Zr5Sn3C (P63/mcm): calculated and measured properties

### Lattice constant c
| source | value | notes |
|---|---|---|
| DFT (r2SCAN) | 5.851 Å | calculated |
| measured | 5.8 Å | diffraction |

### Volume
| source | value | notes |
|---|---|---|
| DFT (r2SCAN) | 20.24 Å³/atom | calculated |
| DFT-PBE | 20.36 Å³/atom | calculated |
| DFT-PBEsol | 19.64 Å³/atom | calculated |
| r²SCAN+rVV10 | 20.04 Å³/atom | calculated |
| measured | 19.82 Å³/atom | diffraction |

### Lattice constant a
| source | value | notes |
|---|---|---|
| DFT (r2SCAN) | 8.478 Å | calculated |
| measured | 8.427 Å | diffraction |